First-principles data

MoMnCo2 (Fm-3m) / r²SCAN / cell volume per atom 12.7 Å³/atom
monoclinic TaTi$_{2}$C (C2/m) / r²SCAN / theoretical density 8.18 g/cm3 / decomposition energy ΔE$_{d}$ (compound minus competing phases) 80 meV atom⁻¹ / cohesive energy per atom 6.72 eV atom⁻¹ / N(E$_{F}$) 0.79 per eV per atom
rhombohedral IrCrO$_{6}$ (R$\bar{3}$) / r²SCAN / largest site-resolved magnetic moment 0.77 μ_B / J$_{s}$ 0.00 T / unsigned degree of spin polarisation at E$_{F}$ 0.00 % / ferromagnetic stabilization energy relative to the lowest competing magnetic order -6 meV per magnetic atom
cubic vanadium ditelluride (VTe$_{2}$) (Pa$\bar{3}$) / r²SCAN+rVV10 / theoretical density 6.57 g/cm3 / decomposition energy ΔE$_{d}$ (compound minus competing phases) -67 meV atom⁻¹ / cohesive energy per atom 3.83 eV atom⁻¹
monoclinic CSb$_{3}$ (C2/m) / r²SCAN+rVV10 / calculated bandgap energy 0.00 eV
α-bismuth selenide, start: r²SCAN / G0W0's levels and their symmetry (from r²SCAN, with HSE06's spin-orbit coupling) / G₀W₀ margin of the topological class 0.13 eV / signed inversion gap at the G0W0 level (negative when bands are inverted) 0.13 eV
Ag2Th2N2TeSe (R3m) / r²SCAN / bulk modulus B 94 GPa
orthorhombic MnRe (Pmc2$_{1}$) / r²SCAN / theoretical density 14.12 g/cm3 / decomposition energy ΔE$_{d}$ (compound minus competing phases) 43 meV atom⁻¹ / cohesive energy per atom 5.37 eV atom⁻¹ / N(E$_{F}$) 0.49 per eV per atom
tetragonal NiLa$_{2}$O$_{4}$(001) (P4$_{2}$/ncm) / r²SCAN+U / surface energy 1.14 J m⁻²
triclinic CaMnO$_{4}$Se (P$\bar{1}$) / r²SCAN+U / calculated smallest valence-to-conduction band separation at the same k-point 2.11 eV
trigonal Ni$_{5}$Co$_{3}$Sc$_{2}$ (P3m1) / r²SCAN / theoretical density 7.41 g/cm3 / decomposition energy ΔE$_{d}$ (compound minus competing phases) 33 meV atom⁻¹ / cohesive energy per atom 4.82 eV atom⁻¹ / N(E$_{F}$) 0.81 per eV per atom
tetragonal VPbO$_{3}$ / r²SCAN / cell volume per atom 13.7 Å³/atom; vs measured: volume = 13.45 Å³/atom (90 K, diffraction)
rhombohedral Mg$_{2}$NF(0001) (R$\bar{3}$m) / r²SCAN (remark: may be polar) / surface energy 1.31 J m⁻²
SrCrO2 (Cmcm) / r²SCAN / theoretical density 4.89 g/cm3 / decomposition energy ΔE$_{d}$ (compound minus competing phases) 72 meV atom⁻¹ / cohesive energy per atom 5.23 eV atom⁻¹
monoclinic TiRhCuAgO$_{4}$ (P2/m) / r²SCAN+U / enthalpy of formation -1.51 eV atom⁻¹
monoclinic Cu$_{6}$BiCs$_{4}$SbF$_{22}$ (Pm) / r²SCAN+U / enthalpy of formation -2.33 eV atom⁻¹